{"compound": "ZrNBr", "space_group": "R3̄m", "system": "2D sheet, 1 monolayer", "method": "PBE+D3(BJ)", "mean distance to the nearest neighbour [Å]": 2.392, "height between the outermost atoms [Å]": 6.572, "lattice constant a [Å]": 3.635}
{"compound": "Ge₃Si₃P₄As₂", "system": "S atom occupying an As lattice site (next to 2 Ge and 1 Si) in a sheet, substitution level 1/6", "method": "PBEsol", "lattice constant a [Å]": 3.645, "lattice constant b [Å]": 20.73, "height between the outermost atoms [Å]": 5.086, "mean distance from the doped site to its 3 nearest neighbours [Å]": 2.329, "change in area per atom [%]": -0.040}
{"compound": "H₂P₂ZrO₆", "space_group": "P3̄m1", "method": "LDA", "volume [Å³/atom]": 12.0, "measured": "volume = 12.89 Å³/atom (diffraction)"}
{"compound": "NiSi₃P₄", "space_group": "I4̄2m", "system": "Au atom occupying a Ni lattice site, substitution level 1/4", "method": "PBEsol", "lattice constant a [Å]": 5.208, "lattice constant c [Å]": 10.36, "mean distance from the doped site to its 4 nearest neighbours [Å]": 2.355, "change in volume per atom [%]": 1.892}
{"compound": "W₃MoSi₈", "space_group": "P2/m", "method": "PBE", "density of states within about 0.4 eV of the Fermi level [states/eV per atom]": 0.127}
{"compound": "3R-NbS₂", "space_group": "R3m", "system": "2D sheet, 3-layer", "method": "MS2", "work function [eV]": 6.23}
{"compound": "(112̄0)-oriented δ-AuSn surface", "system": "8.6 Å thick", "method": "PBE", "remark": "doubtful: it includes the strain energy of another functional's geometry", "surface energy [J/m2]": 0.55}
{"compound": "(112̄0)-oriented Mg₃ZnO₄ surface", "space_group": "R3̄m", "system": "6.0 Å thick", "method": "HSEsol", "electron affinity [eV]": 2.73}
{"compound": "MgZnO₂", "space_group": "P3m1", "method": "PBEsol", "lattice constant a [Å]": 3.263, "lattice constant c [Å]": 15.44}
{"compound": "Cd₂ZnHgSSe₃", "space_group": "Pm", "method": "MACE-MPA-0 (machine-learned potential)", "transverse speed of sound in a polycrystal [km/s]": 1.635, "elastic Debye temperature [K]": 181.0}
{"compound": "In₃GaN₄", "space_group": "P4̄3m", "method": "PET-OMat-S (machine-learned potential)", "highest zone-centre vibration of the computed cell [cm⁻¹]": 569.4, "energy of mixing from InN and GaN in the F-43m structure [meV/atom]": 29.68}
{"compound": "Y2ScAlN4", "space_group": "R3m", "system": "(11-20) surface, 8.1 Å film", "method": "LDA", "remark": "doubtful: it includes the strain energy of another functional's geometry", "surface energy [J/m2]": 2.49}
{"compound": "quartz-type GeO₂", "method": "HSE06@PBE", "calculated smallest direct gap [eV]": 5.352, "measured": "band gap = 6.6 eV (hexagonal, quartz type)"}
{"compound": "La₂Sb", "space_group": "I4/mmm", "method": "PBE", "remark": "doubtful: it includes the strain energy of another functional's geometry", "formation energy [eV/atom]": -0.87, "measured": "formation enthalpy = -293.8 kJ/mol (300 K, direct-reaction isoperibol calorimetry)"}
{"compound": "GaAl₃O₆", "space_group": "Cm", "method": "PBE+D3(BJ)", "remark": "doubtful: it includes the strain energy of another functional's geometry", "formation energy [eV/atom]": -2.70}
{"compound": "(110)-oriented CoNi₃B₂ surface", "space_group": "Fmm2", "system": "5.4 Å thick", "method": "PBEsol", "density of states within about 0.2 eV of the Fermi level [states/eV per atom]": 0.919, "spin polarisation near the Fermi level [%]": -22.03, "largest spin moment on one atom [μB]": 0.776}
{"compound": "beta-Ga2O3", "space_group": "C2/m", "method": "HSE06@PBE", "calculated widest gap near the Fermi level [eV]": 4.021, "calculated gap between filled and empty levels [eV]": 4.021, "measured": "band gap = 4.6 eV (β)"}
{"compound": "ZnCdAl4O8", "space_group": "F-43m", "method": "PBE", "mean electronic relative permittivity": 3.598, "long-wavelength refractive index (mean over directions)": 1.897, "birefringence (extraordinary less ordinary index)": 0.000}
{"compound": "SiGeO4", "space_group": "C2221", "method": "PBE", "electron effective mass [m_e]": 0.54}
{"compound": "NbWSTe₃", "space_group": "P3m1", "system": "neutral W vacancy, 24-atom cell, chemical potentials of the pure elements", "method": "rev-vdW-DF2", "formation energy [eV]": 2.98}
{"compound": "Ge₄Si", "space_group": "P1̄", "system": "neutral Ge vacancy (site 4 of 4), simulation box of 30 atoms", "method": "PBE", "mean outward shift of the defect site's first shell of neighbours [Å]": -0.322, "largest shift of a host atom [Å]": 0.453}
{"compound": "Al₃InGaP₃As₂", "space_group": "Pm", "method": "PBE", "electron effective mass [m_e]": 0.15}
{"compound": "8H-SiC", "space_group": "P63mc", "system": "N substituting for C (site 1 of 4), 12.5% N", "method": "r²SCAN", "calculated widest gap near the Fermi level [eV]": 1.044, "calculated gap between filled and empty levels [eV]": 0.000, "measured": "undoped SiC (8H, P63mc): band gap = 2.86 eV (indirect, exciton gap)"}
{"compound": "MgTiB₄", "space_group": "P6/mmm", "method": "PBEsol", "calculated band gap [eV]": 0.00}
{"compound": "TiZrCN", "space_group": "R3m", "system": "Ge atom occupying a C lattice site (next to 3 Ti and 3 Zr), substitution level 1/8", "method": "r²SCAN", "substitution energy [eV]": 3.66}
{"compound": "Al4Se3S", "space_group": "P3m1", "system": "Cd substituting for Al (site 4 of 4), 1 in 16", "method": "r²SCAN+D3(BJ)-ATM", "net spin moment of the cell [μB]": 1, "largest spin moment on one atom [μB]": 0.063}
{"compound": "ZnMn2S4", "space_group": "Fd-3m", "method": "PBE", "calculated band gap [eV]": 0.00}
{"compound": "Li4NH", "space_group": "I41/a", "method": "RPBE", "volume [Å³/atom]": 10.3, "measured": "volume = 9.79 Å³/atom (293 K, diffraction)"}
{"compound": "(010)-oriented InSe surface", "space_group": "Pnnm", "system": "16.6 Å thick", "method": "r²SCAN", "work function [eV]": 4.32, "measured": "InSe (R3m): work function = 4.5 eV ((001) face, XPS secondary-electron cutoff)"}
{"compound": "wurtzite MgTe", "space_group": "P63mc", "system": "(11-20) surface, 16.0 Å film", "method": "HSE06", "calculated smallest direct gap [eV]": 3.407, "measured": "bulk MgTe (β, wurtzite, P63mc): band gap = 3.49 eV (direct)"}
{"compound": "(110)-oriented Au surface", "system": "13.0 Å thick", "method": "PBEsol", "density of states within about 0.2 eV of the Fermi level [states/eV per atom]": 0.291}
{"compound": "(0001)-oriented hcp Cd surface", "system": "7.9 Å thick", "method": "r²SCAN", "work function [eV]": 4.06, "measured": "Cd (P63/mmc): work function = 4 eV (photoelectric)"}